Q: What does r²SCAN give for Ra substituting for Rb in α-RbN3 in I4/mcm (1 in 8)?
A: The a-axis lattice constant is 6.280 angstrom, the lattice constant c is 7.626 angstrom, the ⟨d⟩ from the doped site to its 8 NNs is 2.988 angstrom and the relative change in volume per atom is 1.457 %.

Q: What does GGA-PBEsol give for Ge substituting for In in Mg2Ni3In3 in P63/mcm (1 in 12)?
A: The density of states N(E) averaged over approximately E<sub>F</sub> ± 0.4 eV is 0.373 states/eV per atom.

Q: What does r²SCAN give for a Bi atom occupying a Sn lattice site (BiSn) in zeta-Cu<sub>10</sub>Sn<sub>3</sub> in P6<sub>3</sub>/m (1 in 6)?
A: The a-axis lattice constant is 7.341 angstrom, the lattice constant c is 7.913 angstrom, the ⟨d⟩ from the doped site to its 13 NNs is 2.857 angstrom and the relative change in volume per atom is 1.909 %.

Task: estimate the BEEF-vdW result for C49 HfGe<sub>2</sub>.
Answer: calculated band gap 0.00 eV
In experiments on HfGe2 (Cmcm), the band gap is 0 eV (a metal, no gap).

Q: What does GGA-PBEsol give for a (100)-oriented surface of Sr<sub>3</sub>GeO in Pnma (14.2 Å film)?
A: The surface energy is 0.62 J/m2.

Q: What does HSE give for Ir substituting for Al (4-fold site) in rhombohedral Al4C3 in R-3m (1 in 36)?
A: The calculated maximum gap around the Fermi energy is 1.463 eV and the calculated energy gap between occupied and unoccupied states is 1.463 eV.
Experiment gives undoped Al4C3 (R-3m) a band gap of 2.3 eV (single crystal, optical absorption).

Q: What does GGA-PBEsol give for a Hf atom occupying a Zr lattice site (HfZr) (14-fold site) in Zr<sub>6</sub>RuBi<sub>2</sub> in P31m (1 in 18)?
A: The density of states N(E) averaged over approximately E<sub>F</sub> ± 0.4 eV is 0.909 states/eV per atom.

Q: What does r²SCAN give for a (11-20)-oriented surface of PdSe in R3m (10.6 Å film)?
A: The surface energy is 0.47 J/m2.

Task: estimate the HSE result for a vanadium atom occupying a Ti lattice site (next to 1 Ga, 12 Mn and 3 Ti) in Ti<sub>3</sub>Mn<sub>8</sub>Ga in P3m1 (1 in 9) (remark: doubtful: the cells may differ in a second way, such as a distortion that only some of them made, so their differences needn't come from the stated change).
Answer: density of states N(E) averaged over approximately E<sub>F</sub> ± 0.4 eV 0.531 states/eV per atom

Q: What does r²SCAN give for a (001)-oriented surface of ordered KTe<sub>0.5</sub>Se<sub>1.5</sub> in P2<sub>1</sub>/c (12.5 Å film)?
A: The EA is 3.31 eV.

Task: estimate the HSE result for a neutral Si-site vacancy (VSi) (5-fold site) in La<sub>2</sub>Ni<sub>4</sub>GeSi<sub>3</sub> in P-4m2 (30-atom cell).
Answer: density of states N(E) averaged over approximately E<sub>F</sub> ± 0.4 eV 0.411 states/eV per atom

Task: estimate the HISS result for a neutral Bi interstitial in Cs2SrMgBi2 in P-4m2 (24-atom cell).
Answer: calculated maximum gap around the Fermi energy 0.439 eV, calculated energy gap between occupied and unoccupied states 0.357 eV, total magnetization of the cell 1 μB and largest atomic spin magnetic moment 0.199 μB

Q: What does GGA-PBEsol give for an Ag atom occupying a Mg lattice site (AgMg) in Mg<sub>4</sub>As<sub>3</sub> in I-43d (1 in 16)?
A: The substitutional energy is 0.69 eV.

Q: What does HSE give for a neutral La vacancy in Ca2La3Sn3 in P63/mcm (32-atom cell, from the pure elements) (remark: doubtful: it includes the strain energy of another functional's geometry)?
A: The E<sub>form</sub> is 2.68 eV.

Q: What does sX-LDA give for a (111)-oriented surface of alpha′-Ag<sub>3</sub>In (7.2 Å film) (remark: doubtful: the k-mesh, or the interpolation on it, may be too coarse)?
A: The density of states N(E) averaged over approximately E<sub>F</sub> ± 0.2 eV is 0.417 states/eV per atom.

Task: estimate the GGA-PBEsol result for a (001)-oriented surface of Mg<sub>2</sub>PdSn<sub>2</sub> in I4<sub>1</sub>/amd (14.7 Å film).
Answer: density of states N(E) averaged over approximately E<sub>F</sub> ± 0.2 eV 0.426 states/eV per atom

Task: estimate the HSE result for a neutral H interstitial in Zr3Mo3N4 in R32 (40-atom cell).
Answer: density of states N(E) averaged over approximately E<sub>F</sub> ± 0.4 eV 0.382 states/eV per atom

Q: What does DFT-LDA give for neutral Cu in an interstitial position (Cu<sub>i</sub>) in MnSn<sub>4</sub>Te<sub>5</sub> in I4 (30-atom cell, from the pure elements) (remark: not the ground state; doubtful: it includes the strain energy of another functional's geometry)?
A: The E<sub>form</sub> is 1.14 eV.

Q: What does MACE-MPA-0+D3(BJ) (machine-learned potential) give for a neutral U-on-Ba antisite in Ba2UZnO6 in Fm-3m (40-atom cell, from the pure elements)?
A: The E<sub>form</sub> is 1.15 eV.

Task: estimate the r²SCAN result for a N atom occupying an O lattice site (NO) (6-fold site) in hexagonal perovskite Ba<sub>3</sub>LaRu<sub>2</sub>O<sub>9</sub> (1 in 18).
Answer: total magnetization of the cell 7.004 μB and largest atomic spin magnetic moment 1.536 μB

Q: What does GGA-PBEsol give for a Ru atom occupying a Rh lattice site (RuRh) in Sc<sub>4</sub>RhNi<sub>2</sub>Zn in R-3m (1 in 4)?
A: The density of states N(E) averaged over approximately E<sub>F</sub> ± 0.4 eV is 0.659 states/eV per atom.

Task: estimate the GGA-PBEsol result for a P atom occupying a Si lattice site (PSi) (site 5 of 7) in Si<sub>7</sub>C in Pm (3.57% P).
Answer: density of states N(E) averaged over approximately E<sub>F</sub> ± 0.4 eV 0.151 states/eV per atom

Task: estimate the MN15 result for Sr<sub>4</sub>PbO<sub>6</sub> in R-3c.
Answer: absorption edge at α = 10 μm⁻¹ 5.575 eV, R(589 nm) 9.030 %, index of refraction at 589 nm 1.859, optical constant k at λ = 589 nm 0.000, index of refraction at 193 nm 2.046 and optical constant k at λ = 193 nm 0.641

Task: estimate the rev-vdW-DF2 result for an Ir atom occupying a Nb lattice site (IrNb) (7-fold site) in Nb<sub>5</sub>Te<sub>4</sub> in I4/m (1 in 15) (remark: doubtful: it includes the strain energy of another functional's geometry).
Answer: substitutional energy 0.92 eV

Task: estimate the WC result for a (010) film of BeZnS2 (about 12 Å thick ({10-10} on the underlying hexagonal axes), with Se for the outermost S).
Answer: ionization potential (IP) 5.62 eV

Q: What does r²SCAN give for MnZnCr<sub>4</sub>S<sub>8</sub> in I-4m2?
A: The a-axis lattice constant is 7.102 angstrom and the lattice constant c is 10.05 angstrom.

Task: estimate the r²SCAN result for a (100)-oriented surface of Rh<sub>2</sub>O<sub>3</sub>(II) (3.6 Å film).
Answer: ionization potential (IP) 4.65 eV

Task: estimate the GGA-PBEsol result for a film, in (001) orientation, of TbScGe (about 8 Å thick, with Er for the outermost Tb).
Answer: magnetic moment per atom 0.76 μ_B/atom

Task: estimate the HISS result for RbKCd<sub>2</sub>As<sub>2</sub> in P-3m1.
Answer: calculated smallest valence-to-conduction band gap at the same k-point 0.697 eV and directional harmonic mean hole mass ⟨1/m<sub>h</sub>*⟩⁻¹ 0.107 mₑ

Task: estimate the sX-LDA result for Ge substituting for Ga (site 4 of 4) in Ga4Al2PSb5 in P3m1 (1 in 12) (remark: doubtful).
Answer: total magnetization of the cell 0.500 μB and largest atomic spin magnetic moment 0.044 μB

Q: What does HSE give for the (100) surface of PbSn4S5 in I4 (4.6 Å film)?
A: The EA is 3.82 eV.

Task: estimate the v2-sregTM result for a film, in (10-10) orientation, of RhIn<sub>2</sub> (about 13 Å thick, with Ga for the outermost In).
Answer: electron work function 4.48 eV